compound & symmetry & system & theory & result & lab value \\
\hline
MgHgSn2As3P & #1 & biaxially strained by +2.25% in the (001) plane, cell otherwise fixed & PBEsol0+SOC & computed smallest valence-to-conduction band gap at the same k-point 1.013 eV; E(ε) − E(0) 11.13 meV per atom; mean in-plane stress σ∥ (positive = tensile) 2.846 GPa & - \\
CsKP2O4 & #5 & - & HSE06 hybrid DFT & computed smallest valence-to-conduction band gap at the same k-point 4.052 eV & - \\
trigonal Se & - & - & PBEsol+D3 & computed smallest valence-to-conduction band gap at the same k-point 0.940 eV & smallest direct gap = 1.95 eV (at an unstated temperature) \\
ScGa2AlN4 & #25 & +1% uniaxial deformation along [100] & HSE12s & computed smallest valence-to-conduction band gap at the same k-point 4.135 eV & - \\
In4TeSe2S & #8 & under biaxial strain of -3% in the (100) plane & DFT-LDA & computed smallest valence-to-conduction band gap at the same k-point 0.737 eV & - \\
anatase HfO2 & I41/amd & +1% uniaxial strain along [001] & HSE06 hybrid DFT & computed smallest valence-to-conduction band gap at the same k-point 6.418 eV & unstrained HfO2 (monoclinic, P21/c): smallest direct gap = 5.61 eV (powder, 300 K, diffuse reflectance) \\
N2O & Pnma & at 4 GPa & evGW0@PBEsol & computed smallest valence-to-conduction band gap at the same k-point 10.45 eV & - \\
MgZn3O4 & R-3m & at 2 GPa & TPSS & computed smallest valence-to-conduction band gap at the same k-point 1.712 eV & MgZn3O4 (alloy, P63mc): band gap = 3.83 eV (film, optical absorption) \\
InGa3Sb4 & #160 & - & HSE06 hybrid DFT & computed smallest valence-to-conduction band gap at the same k-point 0.339 eV & Ga0.75In0.25Sb (alloy, F-43m): band gap = 0.5 eV (polycrystal, 300 K, electrical and optical) \\
BeZn2CdS4 & #111 & - & evGW@r2SCAN & computed smallest valence-to-conduction band gap at the same k-point 3.959 eV & - \\
KTaF6 & #132 & lattice parameters set to AgTaF6 values & GW (G0W0 from HSE06) & computed smallest valence-to-conduction band gap at the same k-point 11.49 eV & - \\
Ba2Ag5LaSe5S & #8 & under biaxial strain of +0.5% in the (010) plane & HSE06 hybrid DFT & computed smallest valence-to-conduction band gap at the same k-point 2.091 eV & - \\